Simulation summary

PET-OMat-S (machine-learned potential) gives SnGeSi₈C₁₀ (C222) an average volume per atom of 11.2 A^3/atom.
DFT-LDA gives cubic argentous oxide (Pn-3m) an average volume per atom of 16.9 A^3/atom. Experimentally, it has a volume of 17.50 Å³/atom (diffraction).
PET-OMat-S+D3(BJ) (machine-learned potential) predicts that Cd₂Hg₂SeTe₃ (Cm) has an average volume per atom of 33.5 A^3/atom.
PET-MAD-S 1.6 (machine-learned potential) gives In₂AlGaAs₃Sb (Pm) an average volume per atom of 27.0 A^3/atom.
DFT (PBEsol) predicts that MgCd₂Zn₃O₆ (Pmmm) has an average volume per atom of 10.9 A^3/atom.
SevenNet-l3i5 (machine-learned potential) gives corundum vanadium trioxide (remark: doubtful: it relaxed to a cell whose proportions differ from the given one's by over 8%) an average volume per atom of 10.7 A^3/atom. When it is measured, the volume is 9.88 Å³/atom (diffraction).
DFT (PBE) predicts that FeCu3 (P4/mmm) has an average volume per atom of 11.9 A^3/atom.
SevenNet-0 (machine-learned potential) gives bismuth niobate (BiNbO₄) (Pmn2₁) an average volume per atom of 14.8 A^3/atom. Measurements on BiNbO4 (P-1) find a volume of 13.55 Å³/atom (diffraction).